DFT (PBE) run on wurtzite MgO, under biaxial strain of -1% in the (10-10) plane finished: V/N = 12.0 Å^3/atom [measured: unstrained MgO (Fm-3m): volume 9.33 Å³/atom (diffraction)]